Simulation summary

At the PBE+D3(BJ) level, MoReS2Se2 [P-6m2] shows a lattice constant a of 3.150 Å, a cell length c of 12.52 Å, a volumetric mass density of 7.781 g/cm^3, an avg. NN distance r_NN of 2.468 Å, a shortest Se–neighbor distance in the first coordination shell of 2.533 Å and a longest Se bond length in the first coordination shell of 2.533 Å.
At the PET-MAD-S 1.6 (machine-learned potential) level, LiAg2Sb [Fm-3m] (remark: without LO-TO splitting) shows a highest phonon wavenumber at q = 0 (without LO–TO splitting) of 215 1/cm.
At the r2SCAN+rVV10 level, AlB3N4 [P-6m2] shows a harmonic average of the effective mass of holes over crystal directions of 1.232 m0.
At the r²SCAN level, C2GeSi [R3m] shows a calculated smallest valence-to-conduction band gap at the same k-point of 3.090 eV.
According to PBE+D3, SnSi4C2Ge3 [Cm] has a near-Fermi-level density of states (DOS, window half-width ≈ 0.2 eV) of 0.055 states/eV per atom.
At the PET-OMAD-S (machine-learned potential) level, AlBP2 [Amm2] (remark: doubtful: it includes the strain energy of another functional's geometry) shows a formation enthalpy of 0.21 eV per atom.
At the GGA-PBEsol level, KMgP [P4/nmm] (-3% biaxial strain in the (110) plane) shows a strain component in the direction normal to (110) of 1.350 %.
According to PBE+U, Sr5NiSn3O12 [P31m] has a cell volume per atom of 14.8 Å3/atom.
According to DFT-LDA, demicheleite-(Cl) (BiSCl) has a CBM effective mass of 0.94 m0.
At the r2SCAN+rVV10 level, CuSn3O4 [P4mm] (+2% biaxial strain in the (001) plane) shows a lattice constant a of 3.879 Å, a cell length c of 8.807 Å, a volumetric mass density of 6.062 g/cm^3, an avg. NN distance r_NN of 2.137 Å, a shortest Cu–neighbor distance in the first coordination shell of 1.964 Å and a longest Cu bond length in the first coordination shell of 1.964 Å.
At the TPSS level, InAlNSb [P-4m2] (remark: doubtful) shows a formation enthalpy of 0.01 eV per atom.
At the HSE06@PBE level, ordered AlP0.5As0.5 [P3m1] (under biaxial strain of +1.2% in the (0001) plane) shows a calculated band gap of 2.37 eV.
At the GGA-PBEsol level, Ce2HfO6 [P-3m1] shows a volumetric mass density of 8.305 g/cm^3, a lattice constant a of 3.755 Å, a cell length c of 9.085 Å and an average distance from the Hf site to its 8 nearest neighbors of 2.224 Å.
At the GGA-PBE level, HfZrNbN3 [P-3m1] (-2% strain applied along the [11-20] axis) shows a near-Fermi-level density of states (DOS, window half-width ≈ 0.4 eV) of 0.383 states/eV per atom, a strain-induced change in total energy of 4.661 meV per atom and a uniaxial stress (tension positive) of -6.591 GPa.
According to GGA-PBE, CaSrZr2O6 [Amm2] has a volumetric mass density of 4.632 g/cm^3, an avg. NN distance r_NN of 2.121 Å, a lattice constant a of 8.277 Å, a unit-cell parameter b of 5.843 Å, a cell length c of 6.022 Å and an average distance from the Ca site to its 12 nearest neighbors of 2.943 Å.
According to GGA-PBE, Fe3AlH [Pm-3m] (↑↓↑↓ spin stacking of (111) planes) (remark: doubtful: it includes the strain energy of another functional's geometry) has an energy relative to the ferromagnetically initialized state of 128.9 meV per Fe atom.
According to DFT-LDA, Pb2TiSnO6 [Pmm2] (+1.5% biaxial strain in the (001) plane) has a CBM effective mass of 0.63 m0.
According to MACE-MPA-0 (machine-learned potential), ferroelectric orthorhombic HfO2 (external pressure of 7.5 GPa) has a cell volume per atom of 10.9 Å3/atom. Experimentally, HfO2 (P21/c) at ambient pressure has a volume of 11.53 Å³/atom (diffraction).
At the r2SCAN+rVV10 level, GaBP2 [P-3m1] shows a volumetric mass density of 4.116 g/cm^3, an avg. NN distance r_NN of 2.190 Å, a lattice constant a of 3.216 Å, a cell length c of 12.84 Å and an average distance from the Ga site to its 6 nearest neighbors of 2.532 Å.
According to GGA-PBEsol, ordered Cd0.75Zn0.25Se [Cm] has a shortest Cd–neighbor distance in the first coordination shell of 2.602 Å and a longest Cd bond length in the first coordination shell of 2.658 Å.
At the GFN1-xTB (tight binding) level, Al5P4Sb [I-4] (remark: without LO-TO splitting) shows a highest phonon wavenumber at q = 0 (without LO–TO splitting) of 414 1/cm.
According to LDA+U, CuSe2O5 [C2/c] (under biaxial strain of -0.75% in the (010) plane) (remark: not the ground state) has a largest atomic spin magnetic moment of 0.000 μB. Measurements on CuSe2O5 (C2/c) find an ordered moment of 0.52 μB (for Cu, at 6 K, by neutron diffraction, on a single crystal).
According to DFT-LDA, Hf3ZrNb2N6 [P3m1] (-3% (0001) biaxial strain, out-of-plane dimension fixed) has a near-Fermi-level density of states (DOS, window half-width ≈ 0.4 eV) of 0.312 states/eV per atom.
At the WC level, an isolated sheet of MoSSe (remark: doubtful) shows an ionization potential of 6.05 eV.
According to HSE06@PBE, ordered Hf0.25Zr0.75O2 [Pm] (under biaxial strain of +2.4% in the (001) plane) has a calculated band gap of 6.22 eV.
At the GGA-PBEsol level, ordered Ca0.5Sr0.5O2 [I422] (+3% strain applied along the [001] axis) shows a softest optical mode frequency at q = 0 (negative if unstable) of 148.3 1/cm.
At the MACE-MPA-0 (machine-learned potential) level, Mg2SnSiN4 [Ama2] shows a v_t (polycrystal) of 4.171 km/s and a Debye temperature from elastic constants of 593.7 K.
At the PBE0 level, La2TaNbO8 [P2] (uniaxial ε_[001] = +1%, ε_⊥ = 0) shows a calculated smallest valence-to-conduction band gap at the same k-point of 6.037 eV.
At the PET-OMat-S (machine-learned potential) level, delafossite CuAlO2 [R-3m] shows a G_H of 74.35 GPa, a Hill Young's modulus E_H of 194.0 GPa, a single-crystal elastic constant C11 of 279.0 GPa, a single-crystal elastic constant C12 of 70.85 GPa, a single-crystal elastic constant C13 of 81.64 GPa and a single-crystal elastic constant C33 of 526.8 GPa.
At the GGA-PBEsol level, In3P2As [P3m1] shows a volumetric mass density of 5.068 g/cm^3, an avg. NN distance r_NN of 2.559 Å, a lattice constant a of 4.205 Å, a cell length c of 10.30 Å and an average distance from the In site to its 4 nearest neighbors of 2.575 Å.
At the GGA-PBEsol level, TaAl [P4/mmm] shows a cell volume per atom of 16.4 Å3/atom.
At the GGA-PBE level, HfZrSi3 [Cc] shows a near-Fermi-level density of states (DOS, window half-width ≈ 0.2 eV) of 0.475 states/eV per atom.